Compound	Space group	observed	Method	Remark	Result
orthorhombic Ho<sub>3</sub>Fe<sub>4</sub>Ge<sub>4</sub>	Immm, No. 71	-	r2SCAN	-	heat of formation -0.53 eV/atom
Rb2MnF6	P63mc	-	r²SCAN+U	the magnetic order is undecided	net magnetic moment μ 0.33 μB/atom
rhombohedral IrOs<sub>3</sub>Te<sub>8</sub>	R-3, No. 148	-	r²SCAN+rVV10	-	bulk modulus B 141 GPa
wurtzite CdTe	P63mc	CdTe (P63mc): band gap = 1.47 eV (film, UV-Vis absorption)	HSE06	-	calculated smallest direct gap 1.55 eV
Ba3Bi2O6	I4/mmm	-	r2SCAN	-	mass density 7.23 g/cm3; formation energy ΔE<sub>cp</sub> relative to the most competing phases 42 meV/atom; cohesive energy 4.70 eV/atom
VCo2Ni	R-3m	-	r2SCAN	-	atomic volume 10.9 Å³ per atom
Rb2AlH5	Pnma	-	r2SCAN	-	mass density 2.80 g/cm3; formation energy ΔE<sub>cp</sub> relative to the most competing phases 6 meV/atom; cohesive energy 2.40 eV/atom
orthorhombic K<sub>2</sub>Cu(CO<sub>3</sub>)<sub>2</sub>	Fdd2, No. 43	-	r²SCAN+U	-	heat of formation -1.70 eV/atom
monoclinic Ba<sub>2</sub>MnO<sub>3</sub>	C2/c, No. 15	-	HSE06	-	calculated energy gap 3.17 eV
monoclinic Cu<sub>2</sub>ZnSiSe<sub>3</sub>S	Cm, No. 8	-	the RPA on the bulk modulus (on r²SCAN's orbitals)	-	bulk modulus in the random-phase approximation 75.2 GPa
trigonal SrZn<sub>2</sub>P<sub>2</sub>	P-3m1, No. 164	-	r2SCAN	-	mass density 4.55 g/cm3; formation energy ΔE<sub>cp</sub> relative to the most competing phases -98 meV/atom; cohesive energy 3.14 eV/atom
hexagonal NiPdSi	P-62m, No. 189	-	r2SCAN	-	shear modulus 71 GPa; elastic modulus (E) 191 GPa